Simulation summary

MnFe3V2(PO4)6 (P1) by r2SCAN+U => hole mass (at 3° from [1−1−1]) 9.5 m_e, hole mass (at 8° from [11−1]) 35 m_e
LaZnFeSnO6 (Pc) by r2SCAN+U => electron density of states mass 20 m_e, effective density of conduction states at 300 K 2.3e+21 per cm³, distance to the next conduction band of its spin 0.00 eV, hole mass 6.1 m_e, hole density of states mass 9.7 m_e, effective density of valence states at 300 K 7.5e+20 per cm³
Sc3Zn2Al3 (Cmcm) by r2SCAN meta-GGA => mean Bader charge (Sc) 1.45 e, mean Bader charge (Zn) -1.86 e, mean Bader charge (Al) -0.21 e
Ba2Ti3Ta4O18 (P2_1/c) by r2SCAN shifted to the HSE06 gap => refractive index at long wavelengths 2.13, electronic permittivity 4.55, refractive index at 589 nm 2.19, birefringence at long wavelengths 0.052, birefringence at 589 nm 0.056, Abbe number 28
Y6Co2Sb (Immm) by r2SCAN meta-GGA => states at the Fermi level per eV per atom of its element (Y 4d) 0.56, states at the Fermi level per eV per atom of its element (Co 3d) 0.34, states at the Fermi level per eV per atom of its element (Sb 5s) 0.011, states at the Fermi level per eV per atom of its element (Sb 5p) 0.070
Ni8Pt2Sn (C2/m) by r2SCAN meta-GGA => electrons per atom (filled shells, Ni 3d) 8.8, band centre from the Fermi level (filled shells, Ni 3d) -2.03 eV, electrons per atom (filled shells, Pt 5d) 9.0, band centre from the Fermi level (filled shells, Pt 5d) -3.95 eV, electrons per atom (filled shells, Sn 5s) 1.4, band centre from the Fermi level (filled shells, Sn 5s) -8.92 eV
C19H13IN2O2 (P2_1) by r2SCAN+rVV10 => field gradient Vzz (I) 114 ×10²¹ V/m², field gradient's asymmetry (I) 0.15, quadrupole coupling size (I) 1905 MHz, highest NQR line (I) 569 MHz
TlCeSn2Br8 (P2/m) by r2SCAN+U => formation energy -1.28 eV per atom
ZrTi4In (Cmmm) by r2SCAN meta-GGA (remark: With all its spins parallel, the crystal lies 7.5 meV per spin above this order in r2SCAN, which is far less than in the model. So its spins don't follow the model, and none of these values can be relied on) => Curie Weiss temperature -269 K
Mg5Ag2Ga (Pbam) by r2SCAN meta-GGA (remark: metallic, and in good metals electrons carry most of the heat) => bulk over shear modulus 2.32, longitudinal sound speed 4.45 km/s, transverse sound speed 2.33 km/s, mean sound speed 2.60 km/s, Debye temperature 290 K, minimum lattice thermal conductivity 0.71 W/(m K)
Li4CuCo5O12 (C2/m) by r2SCAN+U => density 4.89 g/cm³
Ti2Ir5Ge (Pbam) by r2SCAN meta-GGA => reflectance (450 nm) 61 %, reflectance (550 nm) 57 %, reflectance (633 nm) 57 %, reflectance (650 nm) 56 %
FeSi4P4 (P1) by r2SCAN meta-GGA => bulk modulus 120 GPa
Na3B6O10Cl (P2_12_12_1) by r2SCAN meta-GGA => mean electron effective mass 0.59 electron masses
Mg4NiRh (P4/mmm) by r2SCAN meta-GGA => volume 16.7 Å³ per atom
MgMnP2O7 (P-1) by r2SCAN+U shifted to the HSE06 gap => onset of direct absorption at 1 per μm 6.30 eV, calculated onset above band gap 0.70 eV, onset of direct absorption at 10 per μm 7.97 eV, direct absorption at 589 nm 0.00 per μm, efficiency of an ideal solar cell 0.5 μm thick by direct absorption 0.0 %
Ca2PdGa12 (P4/mmm) by r2SCAN meta-GGA => volume 19.3 Å³ per atom
Mg8Mn (I4/mmm) by r2SCAN meta-GGA => electrons per atom (filled shells, Mn 3d) 5.6, band centre from the Fermi level (filled shells, Mn 3d) -3.58 eV
FrHoCdSe3 (Cmcm) by r2SCAN+rVV10 => distance to the next valence band 0.00 eV
TiAu6In (C2/m) by r2SCAN meta-GGA => nearest neighbours (Au–Au) 2.84 Å, nearest neighbours (Ti–Au) 2.86 Å, nearest neighbours (Au–In) 2.91 Å
Ca8Ir2Cu (Cm) by r2SCAN meta-GGA => bulk modulus 31 GPa
C14H30N8O4Pt (P-1) by r2SCAN+rVV10 => electron density of states mass 3.3 m_e, effective density of conduction states at 300 K 1.5e+20 per cm³, distance to the next conduction band 0.51 eV, hole mass 18 m_e, hole density of states mass 14 m_e, effective density of valence states at 300 K 1.4e+21 per cm³
La4C5Cl2 (C2/m) by r2SCAN meta-GGA => volume 20.8 Å³ per atom
H9Si3N (P-1) by r2SCAN+rVV10 => volume 11.4 Å³ per atom [observed: volume = 12.51 Å³/atom (diffraction)]
LaMgZn2Si2 (P-3m1) by r2SCAN meta-GGA => reflectance (450 nm) 54 %, reflectance (550 nm) 51 %, reflectance (633 nm) 54 %, reflectance (650 nm) 54 %
Cs2CoI5 (I4mm) by r2SCAN+U+rVV10 => net magnetic moment 0.25 μB per atom
Ca6AgZn5 (Cmmm) by r2SCAN meta-GGA => volume 24.5 Å³ per atom
Sn15Os3O14 (Cm) by r2SCAN meta-GGA => mean Bader basin volume (Sn) 18.2 Å³, mean Bader basin volume (Os) 24.8 Å³, mean Bader basin volume (O) 14.1 Å³
BaAuIn2Al (I4mm) by r2SCAN meta-GGA => states at Fermi level with spin-orbit coupling 0.43 per eV per atom
Mo2Pd3Pt4 (C2/m) by r2SCAN meta-GGA => permittivity at 633 nm (ε1) 14, permittivity at 633 nm (ε2) 47
Y4AuAsTe2 (P2/m) by r2SCAN+rVV10 => wavelength (dip in reflectance) 670 nm, reflectance (dip in reflectance) 22 %
MgCoO3 (P-1) by r2SCAN+U => shear modulus 100 GPa, Young's modulus 254 GPa, Poisson ratio 0.27, density 4.65 g/cm³, hydrostatic bulk modulus 183 GPa, universal anisotropy index 0.06